Ti3NbO8 [P2/m], biaxially strained by +3% in the (100) plane | PW91 (remark: doubtful) | average DOS within approximately ±0.4 eV of the Fermi level: 0.388 states/eV per atom
Pt2AgNiSi4 [Pm] | MACE-MPA-0 (machine-learned potential) | B_0: 137 GPa
Hf3ScTi4Si8 [Pm] | PET-OMat-S (machine-learned potential) | Hill shear modulus: 87.98 GPa | aggregate Young's modulus Y (VRH): 218.8 GPa
B2 MgAu [Pm-3m] | LDA (VWN) | average DOS within approximately ±0.2 eV of the Fermi level: 0.281 states/eV per atom | average band velocity magnitude at E_F: 13.01 10⁵ m/s | isotropically averaged Drude plasma energy: 8.716 eV | directionally averaged resistivity–mean free path product: 8.862 10⁻¹⁶ Ω m²
GeWTe8 [P422] | PBEsol | E_form: 0.11 eV/atom
Ni [Fm-3m] | r2SCAN | volume: 10.5 A^3/atom; vs expt.: volume = 10.94 Å³/atom (diffraction)
Sc4InAl3N8 [C2/m], uniaxial strain ε = +1% along [100] | PBE | volume: 10.6 A^3/atom
Ruddlesden–Popper Sr2FeO3F, moments aligned ferromagnetically | PBEsol | net spin moment: 0.60 μB per atom
FePS3 [C2/m] | rVV10 | lowest Γ-point phonon frequency excluding acoustic modes (imaginary reported as negative): -35.27 cm⁻¹
HgGeS2, sheet, on the lattice of HgGeSe2 | HSE06 | calculated minimum direct energy gap: 1.103 eV
PbSiC2 [R3m] | LDA | Hill shear modulus: 99.45 GPa | aggregate Young's modulus Y (VRH): 243.6 GPa | single-crystal elastic constant C11: 293.5 GPa | single-crystal elastic constant C12: 78.12 GPa | single-crystal elastic constant C13: 59.86 GPa
NaLi2CuO2 [I4mm] | HSE06 | calculated energy band gap: 4.04 eV
Na3LiS4 [P-3m1] | LDA | E_form: -0.94 eV/atom
Ag2NiSn [P4/nmm], biaxially strained by -4.5% in the (001) plane | PET-OMAD-S (machine-learned potential) | volume: 15.9 A^3/atom
zinc-blende MnN [F-43m] | AM05 | average band velocity magnitude at E_F: 1.391 10⁵ m/s
Co3NiB2 [Fmm2], uniaxially strained by +1.5% along [010], zero transverse strain | PET-OMat-S (machine-learned potential) | strain energy E_s: 2.504 meV atom⁻¹ | uniaxial stress (tension positive): 6.173 GPa
TiCo6Sn3Si3 [P3m1] | PET-OMat-S (machine-learned potential) | B_0: 159 GPa
Ni2AlFe [P4/mmm] | PBE | net spin moment: 0.83 μB per atom
Hf2SSe3 [C2] | PBEsol | calculated energy band gap: 1.62 eV; vs expt.: Hf2SSe3 (alloy, P-3m1): band gap = 1.35 eV (300 K, optical absorption edge)
Co6PtNi [P4/mmm] | SevenNet-0 (machine-learned potential) | E_form: -0.01 eV/atom
TaNi3 [Fm-3m] | PBEsol | density: 12.27 g/cm3 | average nearest-neighbor distance ⟨d_NN⟩: 2.503 Å | unit-cell parameter a: 5.781 Å | average Ni-site bond length (8 nearest neighbors): 2.503 Å
NiHgPb4 [I422] | PBE | average DOS within approximately ±0.2 eV of the Fermi level: 0.507 states/eV per atom
B2NP [P-6m2], at 2 GPa | PBE+D3(BJ) | m_e*: 0.10 m_e
PbSbS2Br [C2/m], uniaxially strained by +2% along [100], zero transverse strain | SevenNet-l3i5 (machine-learned potential) | strain energy E_s: 1.337 meV atom⁻¹ | uniaxial stress (tension positive): 0.686 GPa